beta-RuP4 (space group P-1) by HSE -> calculated band gap 1.9 eV [experimental value: band gap = 0.64 eV (h, triclinic, powder, 400 to 550 K, thermal gap, twice the resistivity activation energy, resistivity vs temperature)]
triclinic In3AlSc2N6 (space group P1), pressurized to 7.5 GPa by GGA-PBE -> longest distance from In to its first shell of neighbours 2.183 Å, change in volume -4.836 %
tetragonal ordered AlP0.5As0.5 (space group P-4m2) by GFN1-xTB (tight binding) -> volume 21 Å³ per atom
rhombohedral GaIn2BiSe6 (space group R3), under +5.4% shear between [11-20] and [0001] by PBE+D3(BJ) -> mean electron effective mass 0.24 electron masses
monoclinic WPtSe4 (space group P2/m) by LDA (remark: doubtful: it includes the strain energy of another functional's geometry) -> formation energy -0.2 eV per atom
rhombohedral InScO3 (space group R32) by r²SCAN -> elastic constant C13 123.0 GPa, elastic constant C33 249.0 GPa, elastic constant C44 75.76 GPa, Poisson's ratio (Hill average) 0.319, longitudinal speed of sound in a polycrystal 7.104 km/s, transverse speed of sound in a polycrystal 3.660 km/s
Li2GaAlO4 (space group C2/m), +3% biaxial strain in the (010) plane, other dimensions held by GGA-PBEsol -> calculated band gap 4.2 eV
rock-salt RbF (space group Fm-3m) by PBEsol+SOC -> volume 22 Å³ per atom [experimental value: volume = 22.43 Å³/atom (diffraction)]
monoclinic WSnAl2O8 (space group Cm), under +3.38% shear between [100] and [010] by PET-MAD-S 1.6 (machine-learned potential) -> energy relative to the unstrained cell 2.457 meV/atom, shear stress 1.958 GPa
hexagonal CdZr4GeC2 (space group P-6m2) by GGA-PBEsol -> volume 17 Å³ per atom
orthorhombic GaLaO3 (space group Imma) by HSEsol -> calculated band gap 5.2 eV [experimental value: GaLaO3 (orthorhombic perovskite, Pnma): band gap = 4.4 eV]
monoclinic Sn2Au3Ni3 (space group Pm) by GGA-PBE -> formation energy 0.0 eV per atom
trigonal ZrSSe (space group P3m1), keeping the SnSSe lattice by PBE+D3(BJ) -> mean distance to the nearest neighbour 2.635 Å, mean distance from the Zr site to its 6 nearest neighbours 2.635 Å
tetragonal FeTiLa2O6 (space group P4/mmm) by MACE-MPA-0 (machine-learned potential) (remark: without LO-TO splitting) -> highest zone-center phonon frequency 604 cm⁻¹
CuAu-ordered Ga0.5Al0.5N (space group P-4m2), +2% biaxial (001) strain at constant perpendicular cell length by vdW-DF -> energy relative to the unstrained cell 10.56 meV/atom, mean in-plane stress, positive in tension 6.957 GPa
cubic NbZrSrBaO6 (space group F-43m) by MACE-MPA-0 (machine-learned potential) -> formation energy -3.1 eV per atom
CsKAgBiBr6 (space group F-43m), +2.25% biaxial strain in the (110) plane by GLLB-SC -> mean electron effective mass 0.30 electron masses
orthorhombic Ni3Pt3Fe2 (space group Pmmm) by GGA-PBEsol -> density 14.40 g/cm³, mean distance to the nearest neighbour 2.558 Å, lattice constant a 3.632 Å, lattice constant b 3.734 Å, lattice constant c 7.424 Å, mean distance from the Pt site to its 12 nearest neighbours 2.624 Å
Cu3Au-type Zn3Ti by GGA-PBE -> volume 15 Å³ per atom [experimental value: volume = 15.20 Å³/atom (diffraction)]
Ba2SrHf3O9 (space group Amm2), on the lattice of Ba2SrTi3O9 by GGA-PBE -> mean electron effective mass 0.43 electron masses
monoclinic Ir3TiO8 (space group P2/m), +3% uniaxial strain parallel to [001] by vdW-DF2 -> volume 12 Å³ per atom
Li4Cu2GeSb (space group P-4m2), +3.6% biaxial strain in the (100) plane by GGA-PBE -> volume 15 Å³ per atom
monoclinic SnHfS4 (space group P2/m), biaxial ε∥ = +3%, (100) plane by r2SCAN+rVV10 (remark: without LO-TO splitting) -> highest zone-center phonon frequency 320 cm⁻¹
orthorhombic Al2GaPAs2 (space group Imm2), keeping the InAl2PAs2 lattice by GGA-PBE (remark: doubtful) -> mean electronic relative permittivity 10.86, long-wavelength refractive index (mean over directions) 3.295